PBE run on orthorhombic Rb₂HfSe₃ (Cmc2₁) finished: mean atomic volume = 35.7 Å³/atom
HSEsol run on TlLaSe2 (Fm-3m) finished: mean atomic volume = 25.5 Å³/atom
PBE run on rhombohedral Mn₃GaC (R3̄m) finished: mean atomic volume = 11.2 Å³/atom; vs observed: Mn3GaC (Pm-3m): volume = 11.83 Å³/atom (diffraction)
r2SCAN+rVV10 run on tetragonal NbSiS (P4/nmm) finished: mean atomic volume = 16.8 Å³/atom